Calculated properties

- triclinic PHF₂ (P-1, no. 2): r²SCAN+D4 formation energy from the elements -1.55 eV atom⁻¹
- Gd2InGe2 (P4/mbm): PBE cell volume per atom 23.8 A^3/atom [measured: volume 22.78 Å³/atom (120 K, diffraction)]
- triclinic Cl₈O₇ (P1, no. 1): r²SCAN+D4 formation energy from the elements 0.09 eV atom⁻¹
- InAgCs₂Cl₆ double perovskite: PBE density 3.84 g/cm³, energy relative to the most stable decomposition products -4 meV atom⁻¹, E_coh 2.91 eV atom⁻¹
- cubic NiMgYbH₄ (P2₁3, no. 198): r2SCAN formation energy from the elements -0.46 eV atom⁻¹
- orthorhombic Be₂Na₂AsP (Pmma, no. 51): HSEsol calculated min. direct gap 1.98 eV, density 2.67 g/cm³, energy relative to the most stable decomposition products 3 meV atom⁻¹
- monoclinic K₂SbBr₆ (P2₁/c, no. 14): r2SCAN formation energy from the elements -1.23 eV atom⁻¹
- wurtzite MnO (P63mc): r2SCAN effective electron mass mn* in the direction of lowest mass 0.39 m_0, electron effective mass in the heaviest direction 0.39 m_0, electron DOS mass 0.38 m_0, vertical energy gap from the conduction band edge to the next band up 2.41 eV, closest approach in energy of the next band to the lowest conduction band in the vicinity of the CBM 2.31 eV, smallest principal effective mass of holes 2.41 m_0
- trigonal NpNa₂F₆ (P321, no. 150): r²SCAN+rVV10 calculated min. direct gap 1.62 eV
- orthorhombic VO₂ (Pnma, no. 62): PBE density 5.07 g/cm³, energy relative to the most stable decomposition products 175 meV atom⁻¹, E_coh 6.07 eV atom⁻¹, DOS at EF 0.28 per eV per atom [measured: VO2 (P21/c): cohesive energy 5.96 eV per atom (heats of formation); VO2 (monoclinic, P21/c): density 4.65 g/cm³ (X-ray density)]
- tetragonal Co₂Fe₂N (P4/mmm, no. 123): PBE cell volume per atom 10.5 A^3/atom
- orthorhombic MnLaO₃ (Imma, no. 74): r2SCAN formation energy from the elements -3.01 eV atom⁻¹ [measured: MnLaO3 (Pnma): formation enthalpy -1425 kJ/mol (298.15 K, experimental standard enthalpy)]
- trigonal AlSiCN (P3m1, no. 156): HSE06 net magnetization 0.00 μ_B/atom
- orthorhombic ZnAu₂Ca (Cmcm, no. 63): r2SCAN bulk modulus K 81 GPa
- rhombohedral BiTeF (R-3m, no. 166): r²SCAN+rVV10 density 7.43 g/cm³, energy relative to the most stable decomposition products 83 meV atom⁻¹, E_coh 3.23 eV atom⁻¹
- cubic perovskite PbMoO3 (Pm-3m): r²SCAN+rVV10 largest atomic magnetic moment 0.82 Bohr magnetons, magnetization 0.00 T, absolute spin polarisation at the Fermi level 0.0 %, lowest energy among non-FM spin configurations, referenced to FM -135 meV per magnetic atom